Calculated properties

Task: estimate the DFT-r2SCAN result for Ca2YRe2Co2Si4 (space group No. 119).
Answer: rigidity modulus 49 GPa and E 121 GPa

Task: estimate the DFT-r2SCAN result for Ba2MoO5 (space group No. 33).
Answer: bulk modulus B0 68 GPa

Task: estimate the DFT-PBEsol result for a (111) slab of ReGeSb (space group No. 129).
Answer: WF 4.59 eV

Q: What does DFT-r2SCAN give for Zr3Pb2N2 (space group No. 166)?
A: The mass density is 8.92 g/cm³, the cohesive energy is 5.72 eV atom⁻¹ and the density of states at the Fermi level is 0.609 per eV per atom.

Q: What does DFT-r2SCAN give for a (01-11) slab of La2O2Se (space group No. 164)?
A: The E_surf is 0.56 J m⁻².

Q: What does DFT-r2SCAN give for Mo2N (space group No. 194)?
A: The E_form is -0.32 eV atom⁻¹.
Measurements on Mo2N (phase not stated) find a formation enthalpy of -19.5 kcal/mol (298.15 K, combustion calorimetry).

Q: What does r²SCAN+rVV10 give for Ni2Se3 (space group Pbcn) (remark: the magnetic order is undecided)?
A: The largest atomic magnetic moment is 0.38 μB, the magnetization is 0.00 T, the modulus of the electron spin polarization P(EF) is 0.00 % and the magnetic energy difference ΔE = E_other − EFM (lowest-energy other order) is -3 meV per magnetic atom.

Q: What does DFT-r2SCAN give for a neutral Ca vacancy in CaY4AgAlBi (space group Fmmm)?
A: The change in total cell magnetization due to one vacancy is 0.00 μB.

Task: estimate the r²SCAN+rVV10 result for Sr11InSb9 (space group No. 45).
Answer: volume 34.1 Å3/atom
Experiment gives it a volume of 33.80 Å³/atom (120 K, diffraction).

Task: estimate the DFT-r2SCAN result for Er2UPt9 (space group No. 123) (remark: 4f moments left out; the magnetic order is undecided).
Answer: magnetization M 0.00 μB per atom

Task: estimate the DFT-r2SCAN result for ScZrCu2As3 (space group R3m).
Answer: magnetization M 0.00 μB per atom

Task: estimate the r²SCAN+rVV10 result for PdSeO4 (space group No. 15).
Answer: magnetization M 0.00 μB per atom